Computed values

Q: What does LDA give for MnFeHfGa2 in I-4m2?
A: The net spin moment is 0.75 Bohr magnetons per atom.

Q: What does PBEsol give for HfZrTa4Mo2C6 in Pm ((010) biaxial strain, ε = +0.75%)?
A: The cell volume per atom is 12.3 Å3/atom.

Task: estimate the PBEsol result for Nb2NiAl3 in P6_3/mmc.
Answer: cell volume per atom 14.6 Å3/atom

Q: What does PET-OMat-S (machine-learned potential) give for H4MnNBr3 in P6_3 (remark: not the ground state; without LO-TO splitting)?
A: The maximum zone-center phonon frequency (no LO-TO splitting) is 3329 cm-1.

Task: estimate the HSE06+D3 result for PbIBr2 in C2/m.
Answer: conduction-band effective mass 0.89 m_e

Q: What does SevenNet-l3i5 (machine-learned potential) give for GaGeBi2 in Fm-3m?
A: The elastic tensor component C11 is 50.34 GPa, the elastic tensor component C12 is 50.56 GPa and the elastic tensor component C44 is 9.95 GPa.

Q: What does PBEsol give for SnTe2 in Pa-3 ((111) biaxial strain, ε = -1.5%)?
A: The cell volume per atom is 34.6 Å3/atom.

Q: What does r2SCAN+SOC give for Na3InCl6 in R3 (4 GPa)?
A: The cell volume per atom is 22.2 Å3/atom.

Q: What does PET-OMAD-S (machine-learned potential) give for rock-salt InN in Fm-3m (remark: without LO-TO splitting)?
A: The maximum zone-center phonon frequency (no LO-TO splitting) is 296 cm-1.
Experiment gives InN (F-43m) a highest zone-centre phonon of 457 cm⁻¹ (film, Raman scattering).

Q: What does r2SCAN give for Cr3Pt7 in C2/m?
A: The net spin moment is 0.90 Bohr magnetons per atom.
When Cr0.3Pt0.7 (phase not stated) is measured, the saturation moment per atom is 0.52 μB (20 K, ordered alloy).

Q: What does r2SCAN give for Ba6Au3Sb2As in C2/m (ordered variant in Immm) (remark: doubtful: the k-points may have missed a band edge, or a crossing of bands)?
A: The calculated bandgap energy is 0.89 eV.

Task: estimate the PET-OMAD-S (machine-learned potential) result for HfTaW2Si4C8 in Cm.
Answer: cell volume per atom 12.0 Å3/atom

Task: estimate the MVS result for Ti2CoPd2Si4 in P-3m1 (on the lattice of Ti2CoNi2Si4).
Answer: near-Fermi-level density of states (DOS, window half-width ≈ 0.2 eV) 0.531 states/eV per atom

Q: What does r2SCAN+D3(BJ) give for C2H3AuClN in P2_1/m?
A: The shortest bond length from Cl to its first coordination sphere is 2.282 Å and the longest Cl bond length in the first coordination shell is 2.282 Å.

Q: What does HSE06 give for MgPb3SnTe5 in R3m (R3m site ordering, fraction of unlike pairs = 29%)?
A: The calculated bandgap energy is 0.91 eV.

Q: What does HSE06+D3 give for ScTaS4 in P2/m?
A: The lattice parameter a is 5.912 Å, the lattice parameter b is 3.531 Å, the cell parameter along the c axis is 6.198 Å, the D_calc is 4.545 g cm⁻³, the avg. NN distance rNN is 2.450 Å and the β (conventional cell) is 90.06 °.